{"compound": "rhombohedral Cs2GeCl3I3", "space_group": "#160", "system": "lattice parameters set to Cs2SnCl3I3 values", "method": "PBEsol0", "computed Eg (direct) [eV]": 1.956}
{"compound": "orthorhombic ordered GaP0.5As0.5", "space_group": "#31", "system": "-2% isotropic strain within the (001) plane", "method": "HSE06@PBE", "computed Eg (direct) [eV]": 2.013, "measured": "GaP0.5As0.5 (alloy, F-43m): smallest direct gap 2.04 eV (polycrystal, 1e+17 carriers per cm³, 300 K, electroreflectance)"}
{"compound": "zinc-blende BeSe", "space_group": "F-43m", "system": "+2% uniaxial strain along [110]", "method": "GW (G0W0@PBEsol)", "computed Eg (direct) [eV]": 5.536, "measured": "unstrained BeSe (zincblende, F-43m): smallest direct gap 5.5 eV (direct gap at zone centre)"}
{"compound": "rhombohedral TiSiC2", "space_group": "#160", "method": "PBE", "computed Eg (direct) [eV]": 1.403}
{"compound": "hexagonal Nb3Al3N8", "space_group": "#174", "system": "pressurized to 15 GPa", "method": "HSE06@PBE", "computed Eg (direct) [eV]": 2.766}
{"compound": "WO3", "space_group": "P-421m", "system": "at 8 GPa", "method": "HSE06@PBE", "computed Eg (direct) [eV]": 2.718, "measured": "WO3 (P21/c) at ambient pressure: smallest direct gap 3.5 eV (direct optical gap, photoelectrochemical)"}
{"compound": "trigonal ordered Hf0.5Zr0.5S2", "space_group": "#164", "system": "+4.5% isotropic strain within the (0001) plane", "method": "LDA", "computed Eg (direct) [eV]": 1.024}
{"compound": "rhombohedral zinc metastannate", "space_group": "#155", "system": "lattice parameters set to CdSnO3 values", "method": "HSE06@PBE", "computed Eg (direct) [eV]": 2.240, "measured": "unstrained ZnSnO3 (R-3): band gap 3.7 eV (powder, optical absorption)"}
{"compound": "cubic cesium lead iodide", "space_group": "#221", "system": "lattice parameters set to CsPbBr3 values", "method": "HSE06@PBE", "computed Eg (direct) [eV]": 0.602}
{"compound": "Hf2ZrTiSe8", "space_group": "I-4", "method": "PBE0", "remark": "doubtful: the step to a band edge, which was taken from another method's bands, may not hold here", "computed Eg (direct) [eV]": 1.646}
{"compound": "SnSi2O6", "space_group": "C2", "method": "HSE06@PBE", "computed Eg (direct) [eV]": 5.444}
{"compound": "BiVO4", "space_group": "P4/nbm", "system": "+2% biaxial strain in the (001) plane", "method": "HSE06", "computed Eg (direct) [eV]": 2.446}
{"compound": "In2SbCl", "space_group": "Pmn21", "system": "-1% uniaxial strain along [010]", "method": "PBEsol", "computed Eg (direct) [eV]": 0.534}
{"compound": "1T-SnSe2", "space_group": "P-3m1", "method": "LDA (VWN)", "computed Eg (direct) [eV]": 0.621, "measured": "smallest direct gap 1.62 eV (CdI2 type, single crystal, 300 K, forbidden direct transitions, optical absorption edge)"}
{"compound": "rhombohedral ordered AlAs0.5Sb0.5", "space_group": "#160", "system": "+1.5% biaxial (0001) strain at constant perpendicular cell length", "method": "PBEsol", "computed Eg (direct) [eV]": 0.393}
{"compound": "Cd2Zn2S3Se", "space_group": "P3m1", "system": "+3.6% uniaxial strain along [1-100], other dimensions held", "method": "PBE+D3", "computed Eg (direct) [eV]": 0.671}